Simulation summary

[r2SCAN meta-GGA] As2CdTe4 (space group R-3m): atomic volume = 29.2 Å³ per atom
[r2SCAN meta-GGA] MgPd2Ti2 (space group I4/mmm): atomic volume = 15.8 Å³ per atom
[DFT (PBE)] LiCr2Te4 (space group Fd-3m): atomic volume = 26.5 Å³ per atom
[r2SCAN meta-GGA] Mo2Ni7Ta10 (space group Cmmm): atomic volume = 14.8 Å³ per atom
[r2SCAN meta-GGA] lutetium oxyfluoride (LuOF) (space group Imma): atomic volume = 16.5 Å³ per atom
[r2SCAN meta-GGA] F6KRb2Y (space group R-3): atomic volume = 19.8 Å³ per atom
[DFT (PBE)] Cl10Pb7Te2 (space group Pm): atomic volume = 31.9 Å³ per atom
[r2SCAN meta-GGA] Cr2O4Pd (space group P-1): atomic volume = 11.1 Å³ per atom
[DFT (PBE)] nickel hydride (NiH) (space group Pm-3m): atomic volume = 7.3 Å³ per atom
[r2SCAN meta-GGA] B2BeFe2 (space group Cmmm): atomic volume = 8.1 Å³ per atom
[HSE06 hybrid DFT] bismuth copper oxytelluride (BiCuOTe) (space group P4/nmm): atomic volume = 19.4 Å³ per atom
[r2SCAN+rVV10] Cu(OH)F (space group Pc): atomic volume = 8.9 Å³ per atom; vs observed: Cu(OH)F (P21/c): volume 9.87 Å³/atom (diffraction)